First-principles data

rhombohedral magnesium zirconium nitride MgZrN₂ in R-3m by r²SCAN+rVV10 => theoretical energy band gap 1.4 eV
monoclinic tin oxide Sn₂O in C2 by the learned potential PET-MAD, at its own relaxed structure and not DFT's => mean atomic volume of the MLFF-optimized structure 23.36 Å^3/atom, E_f (MLIP energies, MLIP-relaxed geometries) -0.771 eV/atom, ΔE_MLIP vs. competing phases (all phases MLIP-relaxed) 159 meV per atom
chalcopyrite ZnGeP₂ by r²SCAN => relative total energy ΔE in the α-NaFeO₂ structure 416 meV per atom
BaFe2S4 in P4/nbm by HSE => theoretical smallest direct gap 2.77 eV
trigonal gallium iridium oxide Ga₂IrO₆ in P321 by HSE => theoretical energy band gap 1.6 eV
ZrAu2Al2 in I4/mmm by r²SCAN => theoretical density 10.19 g cm⁻³, signed distance to the hull of all other phases (positive above) 149 meV per atom, crystal binding energy relative to isolated atoms 4.39 eV/atom, density of states at the Fermi level 0.35 per eV per atom
hexagonal hafnium iron phosphide HfFeP (11-20) surface in P-62m by r²SCAN => E_surf 2.2 J m⁻²
triclinic Fe₃GaO₄F₄ in P1 by r²SCAN+U => elastic shear modulus 54 GPa, modulus of elasticity 144 GPa
monoclinic ruthenium indium antimonide Ru₂InSb₅ in P2₁ by r²SCAN+rVV10 => average volume per atom 24 Å^3/atom
monoclinic zinc tin antimonide Zn₂SnSb₂ in C2/m by r²SCAN+rVV10 => formation energy 0.0 eV/atom
monoclinic YCuTeS in P2₁/c by r²SCAN+rVV10 => formation energy -1.4 eV/atom
monoclinic titanium vanadium oxide Ti₂VO₆ in Cc by r²SCAN+U => theoretical smallest direct gap 1.13 eV
chalcopyrite ZnGeAs₂ (110) surface in I-42d by r²SCAN+rVV10 => ionization potential (IP) 5.2 eV
triclinic AuGaGeO₅ in P-1 by r²SCAN => magnetic moment per atom 0.0 μB/atom
orthorhombic Ba₃Fe₂B₄C₄AsP in Aea2, double counting: fixed, bands: pbesol, kelvin: 600 by PBEsol+DMFT at 600 K with a fixed double counting => magnetic-ion contribution to the states at the poorer edge of the DMFT gap (0 if there is no gap or a wide band sets it) 0.00 %
Mn2CoSi3 in Pnma by r²SCAN => average volume per atom 12 Å^3/atom
ScSn2Bi3 in P4/nmm by r²SCAN+rVV10 => average volume per atom 29 Å^3/atom
hexagonal lutetium scandium iron boride LuScFe₈B₂ in P6/mmm by r²SCAN => theoretical energy band gap 0.0 eV
orthorhombic iridium germanide IrGe in Pnma by r²SCAN => average volume per atom 16 Å^3/atom [measured: volume 15.37 Å³/atom (diffraction)]
cubic iron germanide Fe₇Ge (100) surface in Fm-3m by r²SCAN+rVV10 => E_surf 2.5 J m⁻²
orthorhombic LiCuVO₄ by r²SCAN+U => elastic shear modulus 52 GPa, modulus of elasticity 134 GPa
rhombohedral calcium zinc cobalt oxide Ca₃ZnCoO₆ in R-3c, bands: pbesol by constrained RPA (on PBEsol's bands without spin) => on-site Coulomb repulsion U in the frontier d bands from constrained RPA 2.5 eV, constrained-RPA Hund's rule coupling in the frontier d manifold 0.31 eV, correlation strength U/W of the frontier d bands from constrained RPA 0.83, ratio of the intersite electron-transfer energy cost to the hopping-induced orbital broadening 2.54
rhombohedral Ga₂TeSe in R3m by HSE => theoretical smallest direct gap 1.20 eV [measured: GaTe0.5Se0.5 (alloy, monoclinic, C2/m): band gap 1.8 eV (nanostructure, photoluminescence)]
orthorhombic ruthenium iridium selenide RuIrSe₄ in Pnma by r²SCAN => magnetic moment per atom 0.0 μB/atom
tetragonal indium tin oxide In₂SnO₂ in I4/mmm by r²SCAN+rVV10 => average volume per atom 20 Å^3/atom
monoclinic HgAs₂S₄ in C2 by r²SCANh => magnetic moment per atom 0.0 μB/atom
hexagonal Y₂PtPS in P6₃/mmc, no spin by r²SCAN+rVV10 => average volume per atom 20 Å^3/atom
monoclinic Pt₃CTe in Pc by r²SCAN+rVV10 => average volume per atom 18 Å^3/atom
monoclinic VP₂O₆ in C2/c, double counting: following, bands: r2scan, kelvin: 600 by r²SCAN+DMFT at 600 K => magnetic-ion contribution to the states at the poorer edge of the DMFT gap (0 if there is no gap or a wide band sets it) 0.00 %
cubic zirconium ruthenium selenide ZrRuSe (110) surface in F-43m by r²SCAN => work function φ 3.6 eV
triclinic thallium tin tantalum oxide Tl₂Sn₂TaO₅ in P1 by r²SCAN => average volume per atom 20 Å^3/atom
monoclinic rubidium copper palladium sulfide Rb₆Cu₄Pd₅S₁₂ in C2/m by r²SCAN+rVV10 => elastic shear modulus 11 GPa, modulus of elasticity 30 GPa